Computed values

1. triclinic Co4Sb3AsS4 [P1]: MS1 alloy formation enthalpy from the Pca21 parent compounds CoAsS and CoSbS 17.55 meV atom⁻¹
2. BaPtZn3 [I4mm]: r²SCAN E_form -0.5 eV atom⁻¹
3. InSb, (001) in-plane biaxial strain of +2%: PET-OMAD-S+D3(BJ) (machine-learned potential) cell volume per atom 34 Å3/atom [measured: unstrained InSb (F-43m): volume 33.85 Å³/atom (diffraction)]
4. rhombohedral Co2CdMgO4 [R3m]: SevenNet-l3i5 (machine-learned potential) (remark: not the ground state) minimum optical phonon frequency ω_min at the Γ point (imaginary modes negative) 42.87 cm^-1
5. monoclinic Ga3TeSe2 [Cm], (001) in-plane biaxial strain of +1%: r²SCAN+D3(BJ) (remark: without LO-TO splitting) highest Γ-point phonon frequency 300 cm^-1
6. cubic ordered Mg0.25Cd0.75O [P-43m], -1.5% strain applied along the [110] axis: HSE06 crystal density 5.886 g cm⁻³, avg. NN distance r_NN 2.062 Å, shortest O–neighbor distance in the first coordination shell 1.983 Å, longest O bond length in the first coordination shell 2.193 Å, average lateral strain 0.564 %
7. monoclinic FeC2N2S2 [C2/m]: HSE06 (remark: not the ground state) theoretical band-gap energy 2.6 eV [measured: band gap 3.2 eV (powder, diffuse reflectance)]
8. rhombohedral BiAgLi2Br6 [R3], (0001) in-plane biaxial strain of +1%: MACE-MPA-0 (machine-learned potential) E_strained − E_unstrained 0.691 meV atom⁻¹, mean in-plane stress (negative in compression) 0.382 GPa
9. orthorhombic In3PAs2 [Pmm2]: r²SCAN effective mass of electrons 0.03 m0
10. ZrTiCoPd [P4mm]: HSE06 theoretical band-gap energy 0.0 eV
11. hexagonal InMo4C2As [P-6m2], lattice fixed to that of V4InC2As: r²SCAN electrical resistivity at 300 K 52 μΩ·cm
12. Ca2CuO3 [Immm]: PBEsol cell volume per atom 12 Å3/atom [measured: volume 12.56 Å³/atom (diffraction)]
13. fergusonite NbLaO4, +1.6% [001] uniaxial strain, lateral dimensions fixed: r²SCAN+rVV10+SOC theoretical min. direct gap 4.360 eV [measured: unstrained NbLaO4 (monoclinic fergusonite, C2/c): band gap 4.35 eV (powder, UV-vis diffuse reflectance)]
14. LaPd2Au2Ag [Imm2]: BEEF-vdW theoretical band-gap energy 0.0 eV
15. orthorhombic Au4Ca4AsP3 [Imm2]: PET-OMat-S (machine-learned potential) (remark: without LO-TO splitting) highest Γ-point phonon frequency 298 cm^-1
16. rhombohedral ZnHg4Se2Te3 [R3m]: Stillinger-Weber (force field) cell volume per atom 30 Å3/atom
17. orthorhombic Al5N3PAs [Imm2]: vdW-DF-cx (remark: doubtful: it includes the strain energy of another functional's geometry) E_form -0.9 eV atom⁻¹
18. orthorhombic Zn5Ti [Cmmm], lattice fixed to that of HfZn5: r²SCAN avg. NN distance r_NN 2.680 Å, mean distance d_avg of the 12 nearest atoms from the Ti site 2.803 Å
19. Ti2WNbC4 [P4mm]: HISS DOS near E_F (about ±0.2 eV) 0.257 states/eV per atom
20. hexagonal Nb3Sc [P63/mmc]: r²SCAN DOS near E_F (about ±0.2 eV) 1.113 states/eV per atom
21. cristobalite-type AlPO4 [I-4], +2.25% uniaxial strain along [100], other dimensions held: PBEsol E_strained − E_unstrained 1.182 meV atom⁻¹, applied uniaxial stress (σ > 0 for tension) 1.499 GPa
22. ZrTiPtSe6 [P3m1]: rVV10 DOS near E_F (about ±0.2 eV) 0.267 states/eV per atom, G_Hill 24.04 GPa, VRH Young's modulus 60.27 GPa, C11 115.9 GPa, C12 32.32 GPa, C13 18.71 GPa
23. tetragonal NiVEuAs2 [I-4m2]: HSE06 theoretical band-gap energy 0.0 eV
24. hexagonal AlTi6SiC4 [P-6m2]: LDA cell volume per atom 12 Å3/atom
25. rhombohedral Zn4Hg3Se7 [R3]: PBEsol minimum optical phonon frequency ω_min at the Γ point (imaginary modes negative) 30.42 cm^-1
26. cubic Mg4SiGeO8 [F-43m]: r²SCAN+D3(BJ) theoretical band-gap energy 4.8 eV
27. triclinic HgCu2BrCl2I [P1]: B1WC theoretical band-gap energy 1.6 eV
28. Sc3CuGa5 [P-62m]: r²SCAN DOS near E_F (about ±0.2 eV) 0.420 states/eV per atom
29. rhombohedral ordered Sn0.6Si0.4 [R-3m]: PBEsol (remark: without LO-TO splitting) highest Γ-point phonon frequency 438 cm^-1
30. monoclinic Sb3ScSe2S2Te2 [Cm]: HSE06+D3(BJ) theoretical band-gap energy 1.2 eV
31. orthorhombic AlGa2InSb4 [Amm2], (100) in-plane biaxial strain of -3%: PBEsol (remark: without LO-TO splitting) highest Γ-point phonon frequency 323 cm^-1
32. triclinic Ta2La4Na2S11O [P1], 6 GPa: PBEsol minimum optical phonon frequency ω_min at the Γ point (imaginary modes negative) 46.51 cm^-1